Calculated properties

formula  space group  case  theory  remark  result  experimental value
copper tin sulfide CuSn₂S₄  P4₃32  -  r2SCAN+rVV10  -  density 4.82 g/cm^3; formation energy with respect to competing phases 37 meV atom⁻¹; cohesive energy per atom 3.79 eV/atom  -
GdBeGe  P63/mmc  -  DFT (r2SCAN)  -  density 7.16 g/cm^3; formation energy with respect to competing phases -76 meV atom⁻¹; cohesive energy per atom 4.62 eV/atom; electronic density of states at the Fermi level N(EF) 0.39 per eV per atom  -
TlGa8Al7As16  I-42m  -  hybrid DFT (HSE06)  -  total magnetic moment per atom 0.00 μB/atom  -
Al₄O₂(BO₄)(BO₃)  Cmc2₁  -  r2SCAN+rVV10  -  cell volume per atom 10.0 A^3/atom  Al4O2(BO4)(BO3) (C2/m): volume 10.30 Å³/atom (293 K, diffraction)
LaNi4  R-3m  -  DFT (r2SCAN)  the magnetic order is undecided  maximum on-site magnetic moment 0.48 μ_B; spontaneous magnetization 0.17 T; magnitude of the spin polarization at the Fermi level 46 %; energy of the lowest non-ferromagnetic order relative to the ferromagnetic state 0.0 meV per magnetic atom  -
GdCuHg₇Zn₇Se₈S₈  Cm  (001) face  r2SCAN+rVV10  -  surface formation energy 0.47 J/m^2  -
gallium iridium selenide Ga₂Ir₃Se₄  P2₁/c  -  hybrid DFT (HSE06)  -  theoretical smallest direct band-gap energy Eg,dir 0.57 eV  -
zirconium mercury carbide Zr₆Hg₆C₅  P3̄m1  -  DFT (r2SCAN)  -  formation energy with respect to competing phases 6 meV atom⁻¹; cohesive energy per atom 5.06 eV/atom; electronic density of states at the Fermi level N(EF) 0.31 per eV per atom  -
LiTaTeO₆  R3  -  DFT (r2SCAN)  -  modulus of rigidity 109 GPa; modulus of elasticity 253 GPa  -
scandium niobium carbide Sc₄NbC₄  C2/m  dilute O solute  DFT (r2SCAN)  -  ΔH_sol(O on C site) -7.11 eV; enthalpy of solution of O substituting for C at the solubility limit -0.35 eV; misfit volume of substitutional oxygen on the carbon sublattice -4.0 Å³  -
MgCdSi₂P₄  I4̄  -  DFT (r2SCAN)  -  total magnetic moment per atom 0.00 μB/atom  -
double perovskite Ca₃WO₆  -  -  r2SCAN+rVV10  -  modulus of rigidity 71 GPa; modulus of elasticity 182 GPa  -
intermetallic LiTaIr₂  Fm3̄m  (331) face  DFT (r2SCAN)  -  electron work function 4.19 eV  -
RbKCuVSe₄  C2/c  -  r2SCAN+rVV10  -  bulk modulus B0 23 GPa  -
Pd2V5Mo2N6  P3m1  -  r2SCAN+rVV10  -  theoretical energy gap 0.00 eV  -
lanthanum rhodium carbide La₃RhC₄  C2/m  (111) face  r2SCAN+rVV10  -  electron work function 2.78 eV  -
NaPbNi2Te2  P63/mmc  -  DFT (r2SCAN)  -  modulus of rigidity 25 GPa; modulus of elasticity 64 GPa  -
tantalum molybdenum sulfide Ta₃MoS₈  Cm  -  r2SCAN+rVV10  -  enthalpy of formation -1.16 eV/atom  -
Sr₄Cd₂As₂Se₃  P3̄m1  -  r2SCAN+rVV10  -  total magnetic moment per atom 0.00 μB/atom  -
Ba₂(O₂)(OH)₂  P2₁/c  -  DFT (r2SCAN)  -  ε∞ (r2SCAN) 3.10  -
platinum copper boride Pt₃Cu₂B  P4₃32  -  DFT (r2SCAN)  -  total magnetic moment per atom 0.00 μB/atom  -
CuMg4O5  P1  -  r2SCAN+U  the magnetic order is undecided  total magnetic moment per atom 0.10 μB/atom  -
Sc2GeS4  Ima2  -  DFT (r2SCAN)  -  total magnetic moment per atom 0.00 μB/atom  -
intermetallic Ni₃RhPt₂  P4/mmm  (103) face  DFT (r2SCAN)  -  O adsorption energy (r2SCAN) 0.20 eV  -